When VGeO4 (space group I-4) is calculated with optB86b-vdW, the net moment is 0.17 μB per atom.
When SiCl3 (space group No. 148) is calculated with r2SCAN+D3(BJ), the hole mass (harmonic mean over directions) is 2.321 m_e.
When Pd6Au5Cd (space group No. 10) is calculated with GGA-PBEsol, the bulk modulus is 180 GPa.
When β-CuCNS (space group R3m) (-1.6% uniaxial strain along [11-20]) is calculated with r²SCAN, the volume is 16.8 Å³ per atom. As measured, unstrained CuCNS (Pbca) has a volume of 16.53 Å³/atom (diffraction).
We ran MACE-MPA-0 (machine-learned potential) on OsAlO4 (space group No. 14) and found that its volume is 10.0 Å³ per atom.
When Ti5In4 (space group I4/mmm) is calculated with SCAN+rVV10, the density of states within about 0.2 eV of the Fermi level is 0.630 states/eV per atom.
We ran SevenNet-l3i5 (machine-learned potential) on ScZnAlSn (space group No. 47) and found that its lowest optical phonon at the zone centre (negative if imaginary) is 80.64 cm⁻¹.
When Ge3Si8C (space group No. 156) is calculated with r²SCAN, the lattice constant a is 3.775 Å, the lattice constant c is 18.59 Å, the density is 3.289 g/cm³ and the mean distance to the nearest neighbour is 2.275 Å.
When Ba2ScTaO6 (space group No. 123) (under uniaxial strain of -1.5% in the [001] direction, other dimensions fixed) is calculated with LDA, the computed band gap is 1.01 eV. Measurements on unstrained Ba2ScTaO6 (Fm-3m) find a band gap of 4.66 eV (powder, diffuse reflectance).
We ran PET-MAD-S 1.6 (machine-learned potential) on In2Al3As4Sb (space group No. 119) and found that its volume is 26.3 Å³ per atom.
When CsHg2AlTe4 (space group No. 23) is calculated with HSE06, the computed smallest direct gap is 2.160 eV.
When GeSi4C (space group No. 44) ([010] axis strained uniaxially by +1.6%) is calculated with r²SCAN, the volume is 17.1 Å³ per atom.
When TlVF8 (space group No. 38) is calculated with rSCAN (remark: doubtful), the hole mass (harmonic mean over directions) is 0.901 m_e.
We ran PBEsol+SOC on LaCuGe (space group No. 187) and found that its density of states within about 0.2 eV of the Fermi level is 0.644 states/eV per atom and its mean Fermi velocity is 2.721 10⁵ m/s.
We ran HISS+SOC on CaPd4O8 (space group No. 166) (keeping the BaPd4O8 lattice) (remark: doubtful) and found that its computed band gap is 1.50 eV.
When CdO (cadmium oxide) (space group No. 194) is calculated with GGA-PBEsol, the density of states within about 0.2 eV of the Fermi level is 0.191 states/eV per atom and the mean Fermi velocity is 2.026 10⁵ m/s.